DFT results

Formula & Space group & Case & Theory & Remark & Result & lab value \\
\hline
Al₆MoTi & C2/m, monoclinic & (010) slab, 3.8 Å thick film & PBE & - & N(E) within ~0.2 eV of EF 1.111 states/eV per atom & - \\
ordered Sn₀.₂₅Si₀.₂₅Ge₀.₅ & P4̄m2, tetragonal & Ga on the Sn site (GaSn), 12.5% Ga doping & r²SCAN & - & a-axis lattice constant 4.084 angstrom; unit-cell parameter c 5.846 angstrom; average bond length at the dopant site (4 nearest neighbors) 2.448 angstrom; change in cell volume per atom -1.455 % & - \\
cubic BAs & - & (110) slab, 11.8 Å thick film & LDA & - & IP 5.4 eV & - \\
NbPb₂ScO₆ & Amm2, orthorhombic & - & r²SCAN & doubtful & me* 1.04 m0 & - \\
WNbSSe₃ & Pmm2, orthorhombic & Ta on the Nb site (TaNb) (next to 4 S and 2 Se), 1/4 substitution & LDA & doubtful: the cells may differ in a second way, such as a distortion that only some of them made, so their differences needn't come from the stated change & N(E) within ~0.4 eV of EF 0.413 states/eV per atom & - \\
ZnTe & F4̄3m, cubic & - & bond-order (force field) & - & average volume per atom 27 Å³ per atom & volume 28.08 Å³/atom (diffraction) \\
fcc Cu & - & (111) slab, 6.2 Å thick film & LDA & doubtful & N(E) within ~0.2 eV of EF 0.349 states/eV per atom & - \\
BiAgPCl & R3m, rhombohedral & isolated sheet, N = 3 layers & r2SCAN+D3(BJ) & - & mean distance to the closest neighbouring atom 2.665 angstrom; height difference Δz between the highest and lowest atoms 19.11 angstrom; mean spacing of neighbouring layers 7.282 angstrom & - \\
HgPbSeTe & P6₃mc, hexagonal & isolated sheet, 1 monolayer & PBEsol+D3(BJ) & - & cleaving energy 0.6 J m-2 & - \\
AlBNSb & R3m, rhombohedral & - & LDA & doubtful: it includes the strain energy of another functional's geometry & formation enthalpy -0.3 eV atom⁻¹ & - \\
CdHgZn2SeS3 & Pm & - & Stillinger-Weber (force field) & - & bulk modulus B 72 GPa & - \\
ordered W₀.₅Mo₀.₅Se₁.₅Te₀.₅ & Pmn2₁, orthorhombic & isolated sheet, N = 2 layers & PBE+D3(BJ) & - & computed bandgap 0.9 eV & - \\
NbTiN₂ & P6̄m2, hexagonal & - & SevenNet-0 (machine-learned potential) & without LO-TO splitting & top zone-centre optical mode 598 cm-1 & - \\
GaTlS₂ & P3m1, trigonal & isolated sheet, 1 monolayer & PBE+D3(BJ) & - & cleaving energy 0.3 J m-2 & - \\
NiPd & - & thin (100)-oriented layer, around 13 Å thick, {111} surface in the parent cubic setting & LDA (VWN) & - & computed bandgap 0.0 eV & - \\
MgSiO₃ & C2/m, monoclinic & - & PBEsol & without LO-TO splitting & top zone-centre optical mode 992 cm-1 & MgSiO3 (R-3): highest zone-centre phonon 802 cm⁻¹ (powder, 293 K, Raman spectroscopy) \\
ScLuGd₂O₆ & P2₁/c, monoclinic & - & RPBE+U & doubtful: it includes the strain energy of another functional's geometry & ΔH_mix relative to GdScO₃ (Pnma) and GdLuO₃ (Pnma) 4.202 meV atom⁻¹ & - \\
Ga₂B₂Sb₃P & Fmm2, orthorhombic & - & PET-OMat-S (machine-learned potential) & - & formation enthalpy 0.2 eV atom⁻¹ & - \\
AlGaInAs₃ & Imm2, orthorhombic & - & PET-OMAD-S (machine-learned potential) & - & formation enthalpy -0.3 eV atom⁻¹ & - \\
ScTaRu2 & Fm-3m & (110) surface, 4.4 Å film & LDA & doubtful & density of states at the Fermi level 0.490 states/eV per atom & - \\
Zr2CS MAX phase & P63/mmc & Se substituting for S, 1 in 8 & PBEsol & - & energy of substitution 0.8 eV & - \\
ordered Mg₀.₂Cd₀.₈Se & R3m, rhombohedral & (112̄0) slab, 4.4 Å thick film & PBE & - & mean distance to the closest neighbouring atom 2.579 angstrom; separation of the film's two opposite outermost atomic planes 2.660 angstrom; minimum atomic pair distance r_min 2.514 angstrom & - \\
ordered Si₀.₅Ge₀.₅ & C2/c, monoclinic & (001) slab, H-capped slab of thickness 7.2 Å & r2SCAN+rVV10 & - & electron affinity 3.5 eV & - \\
ferroelectric TaLiO₃ & - & (112̄0) slab, 7.7 Å thick film & PBEsol & - & surface energy σ 1.5 J m-2 & - \\
Ti₃NbSi₄ & Pmmm, orthorhombic & neutral Si-on-Ti antisite defect (SiTi) (site 1 of 3), 32-atom host supercell, chemical potentials taken from the elemental phases & PET-OMAD-S (machine-learned potential) & - & energy of formation 1.2 eV & - \\
ordered GaAlSe₁.₅S₁.₅ & Cm, monoclinic & - & PET-OMAD-S (machine-learned potential) & - & shear modulus (VRH average) 29.57 GPa; aggregate Young's modulus Y (VRH) 76.17 GPa; highest Gamma-point phonon wavenumber of the calculated cell 440.2 cm-1; ΔH_mix relative to GaAlS₃ (Cm) and GaAlSe₃ (Cm) 3.886 meV atom⁻¹; Poisson's ratio νH in the Hill approximation 0.288; aggregate compressional wave velocity VP 4.805 km s⁻¹ & - \\
ordered In₀.₂₅Ga₀.₂₅Al₀.₅N & P4̄2m, tetragonal & neutral In vacancy (VIn), 32-atom simulation cell & HSE06 & - & net magnetic moment of the simulation cell (spin only) 3 Bohr magnetons; highest spin moment of any atom 0.518 Bohr magnetons & - \\
ordered In₀.₈Ga₀.₂As & Imm2, orthorhombic & - & r²SCAN & - & average volume per atom 27 Å³ per atom & - \\
Si₂GeC & Cm, monoclinic & - & PBEsol & - & formation enthalpy 0.3 eV atom⁻¹ & - \\
MoSeTe & P3m1, trigonal & isolated sheet, N = 4 layers & rVV10 & doubtful & work function φ 4.2 eV & - \\
SrSi₂ & P4₁32, cubic & (001) slab, 9.7 Å thick film & PBE & - & work function φ 3.2 eV & - \\
Ti2CrN3 & Immm & - & PET-OMat-S (machine-learned potential) & - & minimum optical phonon frequency ω_min at the Γ point (imaginary modes negative) 74.80 cm-1 & - \\